First-principles data

Crystal	Space group	System	Functional	Result	expt.
RuFe3Pb4	R3	on the lattice of RuFe3Sn4	DFT (PBE)	DOS near EF (about ±0.2 eV) 1.056 states/eV per atom; spin polarization around the Fermi energy -57.76 %; highest spin magnetic moment among all atomic sites 1.987 μ_B	-
orthorhombic ordered Sn0.5Ge0.5	Imm2	+2.4% uniaxial strain along [010]	r2SCAN meta-GGA	unit cell dimension a 4.315 Å; b 4.438 Å; lattice parameter c 18.30 Å; calculated density 5.441 g cm⁻³; mean nearest-neighbour (NN) spacing 2.625 Å; shortest Sn–neighbor distance in the first coordination shell 2.655 Å	-
tetragonal Zr-Ag compound Zr2Ag	I4/mmm	-1% uniaxial strain along [100]	MACE-MPA-0 (machine-learned potential)	volume 21.4 Å^3/atom	unstrained Zr2Ag (I4/mmm): volume = 21.08 Å³/atom (diffraction)
orthorhombic Fe-Co-Pt-Cu compound Fe2CoPt2Cu3	Pmm2	-	PET-OMat-S (machine-learned potential)	G_VRH 64.24 GPa; modulus of elasticity (Hill average) 171.2 GPa	-
B3 MgSe	-	-	SevenNet-0 (machine-learned potential)	longitudinal wave speed cL in a polycrystal 4.838 km/s; S-wave velocity of the polycrystalline material 2.503 km/s; Debye temperature from elastic constants 278.1 K	-
monoclinic CoNiV4O12 (cobalt nickel vanadium oxide)	C2	-	PBE+U	unit cell dimension a 10.13 Å; b 9.067 Å; lattice parameter c 5.874 Å; conventional unit-cell parameter β 111.1 °	-
TaV5N6	P-6m2	-	LAK	DOS near EF (about ±0.4 eV) 0.138 states/eV per atom	-
Hf4AlN3	P63/mmc	-	vdW-DF-cx	calculated band gap 0.00 eV	-